Calculated properties

formula, symmetry, case, method, result, observed
Ba₅Ta₄O₁₄, Cmmm, -, r2SCAN, shear modulus 72 GPa; Young's modulus 186 GPa, -
ThMnSi, Pnma, -, SCAN, largest atomic moment 3.47 μB; magnetisation 0.00 T; size of the spin polarisation at Fermi level 0.00 %; lead of parallel spins over the best other order -125 meV per magnetic atom, -
In2AlP3, Cc, -, HSE06, computed least direct gap 2.21 eV; density 4.07 g/cm³; energy above competing phases 5 meV/atom, -
BaAs, P-62m, -, r2SCAN, computed band gap 0.61 eV, -
K₃Y₅Bi₄Se₂, R-3m, -, r²SCAN+rVV10, net magnetic moment 0.00 μB per atom, -
K(HNO₃)₂(NO₃), P1, without spin polarization, r²SCAN+rVV10, formation energy -0.69 eV per atom, -
chalcopyrite ZnSiP2, I-42d, -, evGW0, computed band gap 2.27 eV, band gap = 2.07 eV (chalcopyrite)
Hf₃N₄, P2₁/m, -, r2SCAN, computed least direct gap 1.72 eV, Hf3N4 (I-43d): band gap = 2.05 eV (soft X-ray absorption and emission spectroscopy)
Nb6CuTe, Pm-3, (100) surface, "learned potential, on a structure that it relaxed and DFT didn't", "adsorption energy of CO by a learned potential, on a structure that it relaxed and DFT didn't -2.79 eV", -
MgTa₂O₆, P4₂/mnm, -, r2SCAN, mean surface energy of the equilibrium shape 1.25 J/m²; share of the equilibrium shape on its main form of face 46 %; flatness of the equilibrium shape 1; elongation of the equilibrium shape 1.34; sphericity of the equilibrium shape 0.92; formation energy of a 5 nm particle -3.018 eV per atom, -
Gd₃Si₂O₈Br, Ima2, -, HSE06, computed least direct gap 5.66 eV, -
Mg₁₃AlTe₇Se₇, R3, -, HSEsol, density 3.66 g/cm³; energy above competing phases 79 meV/atom, -